Formula & Space group & Theory & Bulk modulus [GPa] & measured \\
\hline
ditantalum pentoxide & C2/m & r2SCAN & 123 & - \\
Be3GePN5 & C2 & r2SCAN & 222 & - \\
LaAgSe & P6$_3$/mmc & r2SCAN & 65 & - \\
CoIr$_4$Zn$_2$SiB$_2$ & P4/mbm & r2SCAN & 269 & - \\
La4Si4O13 & P-1 & LDA & 99 & - \\
Pt$_3$In$_5$ & P4/nmm & r2SCAN & 114 & - \\
Ag$_2$HgSnSe$_2$S$_2$ & C2 & r²SCAN+rVV10 & 42 & - \\
Y$_2$MgZrO$_6$ & P2$_1$/c & r2SCAN & 157 & - \\
monoclinic indium(II) selenide & C2/m & r²SCAN+rVV10 & 31 & bulk modulus 44 GPa (equation-of-state fit) \\
Ca$_3$MgTeSe$_3$ & P4/mmm & r²SCAN+rVV10 & 53 & - \\
gadolinium orthotantalate & P2/c & r2SCAN & 159 & - \\
Mn$_2$O(AsO$_4$) & Pnnm & r²SCAN+U & 84 & - \\